Computed values

PBE run on TiYAl2O6 (P4/mmm) finished: magnetic moment = 0.10 Bohr magnetons per atom
PET-OMAD-S (machine-learned potential) run on CsCl-type LaMg, +1% (110) biaxial strain finished: mean atomic volume = 30.4 Å³ per atom [lab value: unstrained LaMg (Pm-3m): volume = 31.29 Å³/atom (diffraction)]
HSE06 run on tetragonal KInClBr (P4mm) finished: calculated smallest direct gap = 3.713 eV
r2SCAN run on orthorhombic hafnium silicate (HfSiO₄) (Pmmm), P = 5 GPa finished: mh* (harmonic average over directions) = 2.196 m0
LDA run on cubic manganese gallium nitride (Mn₃GaN) (Pm3̄m), applied [110]–[001] shear of +1.8% finished: electronic DOS in a window of about ±0.2 eV centered on the Fermi energy = 0.735 states/eV per atom, spin polarization near the Fermi level = -25.31 %, largest atomic spin magnetic moment = 1.016 Bohr magnetons [lab value: unstrained Mn3GaN (cubic, Pm-3m): ordered moment = 2.34 μB (for Mn, 4.2 K)]
PBEsol run on orthorhombic Pb₂BiTaO₆ (Amm2) finished: calculated smallest direct gap = 1.784 eV
rev-vdW-DF2 run on trigonal Pb₂ZnI₆ (P3m1), constrained to the Pb₂CdI₆ lattice finished: average distance from each atom to its closest neighbor = 3.153 Å, mean distance between the zinc site and the 6 closest atoms = 2.983 Å
HSE06@PBE run on tungsten ditelluride (WTe₂), 2D sheet, in-plane uniaxial ε = -1.6%, ⊥ shortest lattice translation (remark: doubtful: the step to a band edge, which was taken from another method's bands, may not hold here) finished: VBM depth below vacuum = 4.81 eV
PBEsol run on wadsleyite (magnesium orthosilicate) (Imma) finished: CBM effective mass = 0.39 m0
r2SCAN run on LuNi₂ Laves phase, +0.8% strain applied along the [001] axis finished: electronic DOS in a window of about ±0.2 eV centered on the Fermi energy = 0.618 states/eV per atom
PET-OMat-S (machine-learned potential) run on tetragonal InGaAs₂ (P4̄m2), constrained to the InGaSb₂ lattice finished: bulk elastic modulus = 15 GPa
MACE-MPA-0 (machine-learned potential) run on In3SbS4 (I-42m) (remark: doubtful: it relaxed to a cell whose proportions differ from the given one's by over 8%) finished: lowest Γ-point phonon frequency excluding acoustic modes (imaginary reported as negative) = -57.66 cm⁻¹
EAM (force field) run on WMo (Cmmm), -1% biaxial strain in the (100) plane finished: energy difference ΔE with respect to the unstrained lattice = 5.405 meV per atom, mean biaxial stress (tension positive) = -5.470 GPa
PBE run on GeSiCSn (R3m), -2.4% biaxial strain in the (10-10) plane finished: electronic DOS in a window of about ±0.2 eV centered on the Fermi energy = 0.216 states/eV per atom, energy difference ΔE with respect to the unstrained lattice = 10.99 meV per atom, mean biaxial stress (tension positive) = -3.839 GPa
LDA run on Cs2BaZrS4 (P-3m1) finished: calculated Eg = 0.00 eV
PBEsol run on cubic IrPt (Pm3̄m) finished: electronic DOS in a window of about ±0.2 eV centered on the Fermi energy = 1.514 states/eV per atom, average band velocity magnitude at EF = 3.600 10⁵ m/s, E − E(Cmmm) = 188.9 meV per atom
PBE+D3 run on monoclinic In₂Ga₃N₅ (C2) finished: CBM effective mass = 0.07 m0
GFN1-xTB (tight binding) run on HfSi3C4 (P3m1) (remark: doubtful) finished: mh* (harmonic average over directions) = 2.366 m0
PBEsol run on trigonal CdHgTe₂ (P3m1), +1.5% (0001) biaxial strain finished: mean atomic volume = 35.1 Å³ per atom
PBE run on orthorhombic Al₃GaN₂As₂ (Fmm2) finished: E_f = -0.45 eV/atom
r2SCAN run on GaBN2 (P3m1), -0.8% biaxial strain in the (0001) plane finished: calculated smallest direct gap = 3.329 eV
LDA run on orthorhombic Ti₂N₂O (Cmc2₁) finished: CBM effective mass = 0.90 m0
B3LYP run on tetragonal BaCaZr₂O₆ (P4/mmm), constrained to the BaSrZr₂O₆ lattice finished: calculated Eg = 5.05 eV
PW91 run on Tl₄O₃, 2D sheet, biaxial strain ε∥ = +2% finished: calculated smallest direct gap = 1.276 eV
LAK run on Ba3SnTi2O9 (P4/mmm) finished: CBM effective mass = 0.74 m0
PET-MAD-S 1.6 (machine-learned potential) run on rhombohedral TaWMoN₃ (R3), +1.5% (0001) biaxial strain finished: lowest Γ-point phonon frequency excluding acoustic modes (imaginary reported as negative) = 150.3 cm⁻¹
PW91 run on trigonal PtCo₂Ni (P3m1), -0.8% strain applied along the [11̄00] axis finished: mean atomic volume = 12.4 Å³ per atom
PBE run on rhombohedral ScInO₃ (R32) finished: lattice constant a = 5.451 Å, c-axis lattice parameter = 14.63 Å, density ρ = 5.500 g/cm^3, average distance from each atom to its closest neighbor = 2.113 Å, minimum first-shell distance around O = 2.086 Å, longest O bond length in the first coordination shell = 2.294 Å
PBE run on rhombohedral In₃Al₂AsSb₄ (R3m) finished: calculated Eg = 0.00 eV
PBE run on trigonal SnSiGe₂ (P3m1), P3m1 chemical order, 17% hetero-pairs finished: E_f = 0.09 eV/atom
r2SCAN run on cubic lithium thioantimonate (Li₃SbS₄) (I4̄3m) finished: E_f = -0.86 eV/atom
PBEsol run on HfZrTi2O8 (C222), -1.5% uniaxial strain along [010] finished: calculated Eg = 2.19 eV